Computed values

1. hexagonal YZrRe₄ (101̄3) surface (P6₃mc, hexagonal): r²SCAN E_surf 2.69 J m⁻²
2. trigonal Sc₇Hg₂B₁₂ (P3̄m1, trigonal): GGA-PBEsol B_0 156 GPa
3. tetragonal GeS₂ (P4₂/nmc, tetragonal): rev-vdW-DF2 atomic volume 22.3 A^3/atom [measured: GeS2 (I-42d): volume = 22.88 Å³/atom (diffraction)]
4. rhombohedral KY₄Th₃As₆Te₂ (R3̄m, rhombohedral): GGA-PBEsol B_0 67 GPa
5. rhombohedral Ba₃Pt₂ (R3̄, rhombohedral): r²SCAN+rVV10 B_0 36 GPa
6. cubic spinel MgV₂O₄: SCAN (remark: the magnetic order is undecided) net spin moment 0.29 Bohr magnetons per atom
7. AgNiF3 (Pnma): r²SCAN, with the LDA for the positron positron lifetime in the defect-free lattice 138 ps
8. orthorhombic MoOsB₂ (110) surface (Imm2, orthorhombic): GGA-PBEsol work function 4.29 eV
9. monoclinic Nb₆I₁₃F (010) surface (Cc, monoclinic): the study of adsorption in HSE06 (starting from r²SCAN+rVV10's structures) energy of adsorption of CO from the Heyd–Scuseria–Ernzerhof (HSE06) functional -0.65 eV
10. ThNi3 (R-3m): r²SCAN+rVV10 atomic volume 14.6 A^3/atom
11. orthorhombic FeNi₂Pd₃ (Cmmm, orthorhombic): r²SCAN G 78 GPa, Young's modulus E 206 GPa
12. Si3O6S (P21), (11-1) surface: r²SCAN (remark: perhaps lowered by a distortion) E_surf 1.60 J m⁻²
13. rhombohedral Cu₃S₂ (R3̄m, rhombohedral): GGA-PBEsol G 10 GPa, Young's modulus E 27 GPa
14. trigonal Mg₂Zn₃Sb₄O₁₅ (P3c1, trigonal): r²SCAN net spin moment 0.00 Bohr magnetons per atom
15. Ti2GaAl4Ge (C2/m), (100) surface: GGA-PBEsol E_surf 1.71 J m⁻²
16. tetragonal Y₂Bi₄O₈Te (P4₂/mcm, tetragonal): r²SCAN+rVV10 net spin moment 0.00 Bohr magnetons per atom